Within PET-OMat-S (machine-learned potential), orthorhombic RhCoNiAl3 in Immm, no. 71 is found to have an atomic volume of 12.5 Å3/atom.

Within DFT-PBE, rhombohedral SrCaBr4 in R-3m, no. 166 is found to have an atomic volume of 32.6 Å3/atom.

Experiment gives AlAs (F-43m) a volume of 22.67 Å³/atom (diffraction). rocksalt aluminum arsenide in Fm-3m, no. 225 was studied in DFT-PBE, where its atomic volume equals 18.7 Å3/atom.

Within WC, CdMgZn2S3Se in Cm is found to have an atomic volume of 22.1 Å3/atom.

Within PET-OMAD-S (machine-learned potential), Li2TaNbO6 in R3 is found to have an atomic volume of 10.5 Å3/atom.

Within RPBE, ReSb4 in P-1 is found to have an atomic volume of 28.2 Å3/atom.

monoclinic Fe3NiSbAs7 in Pm, no. 6 was studied in PET-OMat-S (machine-learned potential), where its atomic volume equals 16.2 Å3/atom.

Within SevenNet-l3i5 (machine-learned potential), cubic Cu4OSe in P-43m, no. 215 is found to have an atomic volume of 17.5 Å3/atom.

Within DFT-PBEsol, orthorhombic Sr3SnTi2O9 in Cmmm, no. 65 is found to have an atomic volume of 12.4 Å3/atom.

monoclinic GaAlO3 in Cm, no. 8 was studied in SevenNet-0+D3(BJ) (machine-learned potential), where its atomic volume equals 10.1 Å3/atom.

Within SevenNet-0 (machine-learned potential), Na8HfO6 in R-3 is found to have an atomic volume of 13.1 Å3/atom.

Within DFT-PBE, tetragonal Al4Sb2AsBi in I-42m, no. 121 is found to have an atomic volume of 29.1 Å3/atom.

monoclinic Al5InAs5P in Cm, no. 8 was studied in GFN1-xTB (tight binding), where its atomic volume equals 22.2 Å3/atom.

Within PET-OMat-S (machine-learned potential), TaNSe in P21/c is found to have an atomic volume of 14.8 Å3/atom.

monoclinic Ge3SSeTe in Cm, no. 8 was studied in PET-OMAD-S (machine-learned potential), where its atomic volume equals 22.7 Å3/atom.

TiBr2Cl2 in C2 was studied in PBE+D3(BJ), where its atomic volume equals 27.0 Å3/atom.

Within PET-MAD-S 1.6 (machine-learned potential), orthorhombic V3Si4As2 in C222, no. 21 is found to have an atomic volume of 13.2 Å3/atom.

Within MACE-MPA-0 (machine-learned potential), cubic BST50 in Fm-3m, no. 225 is found to have an atomic volume of 12.7 Å3/atom.

monoclinic Ta3Nb4VC8 in Cm, no. 8 was studied in DFT-PBEsol, where its atomic volume equals 11.1 Å3/atom.

Experimentally, BeAl2O4 (Pnma) has a volume of 8.16 Å³/atom (diffraction). monoclinic beryllium aluminate in P21/m, no. 11 was studied in DFT-r2SCAN, where its atomic volume equals 10.3 Å3/atom.

triclinic OsRu3GeSn3 in P1, no. 1 was studied in MACE-MPA-0 (machine-learned potential), where its atomic volume equals 16.7 Å3/atom.

Within PET-OMat-S (machine-learned potential), rhombohedral TiHfCN in R3m, no. 160 is found to have an atomic volume of 11.1 Å3/atom.

Within DFT-PBEsol, Mg2Cd2TeSe3 in C2 is found to have an atomic volume of 28.7 Å3/atom.

Within DFT-PBE, monoclinic Sr2ZrRuO6 in C2/m, no. 12 is found to have an atomic volume of 13.2 Å3/atom.

Measurements on ZnO (P63mc) find a volume of 11.90 Å³/atom (298 K, diffraction). Within revPBE+D3(BJ), rocksalt zinc oxide is found to have an atomic volume of 9.9 Å3/atom.

Within DFT-PBE, hexagonal FeTaN2 in P-6m2, no. 187 is found to have an atomic volume of 10.3 Å3/atom.

rhombohedral Sn4GeSeTe4 in R3m, no. 160 was studied in DFT-r2SCAN, where its atomic volume equals 31.0 Å3/atom.

Within PET-OMat-S+D3(BJ) (machine-learned potential), rhombohedral Ta2Mo2O11 in R-3m, no. 166 is found to have an atomic volume of 15.7 Å3/atom.

In experiments on LiGe (I41/a), the volume is 17.23 Å³/atom (293 K, diffraction). LiGe in I41/a was studied in PET-OMAD-S (machine-learned potential), where its atomic volume equals 16.7 Å3/atom.

Within PBE+D3(BJ), monoclinic Sb6SSe2Te6 in Cm, no. 8 is found to have an atomic volume of 29.3 Å3/atom.

Within DFT-r2SCAN, cubic tungsten trisulfide in Pm-3m, no. 221 is found to have an atomic volume of 25.3 Å3/atom.

Within DFT-PBE, tetragonal Ni3Cu in I4/mmm, no. 139 is found to have an atomic volume of 11.1 Å3/atom.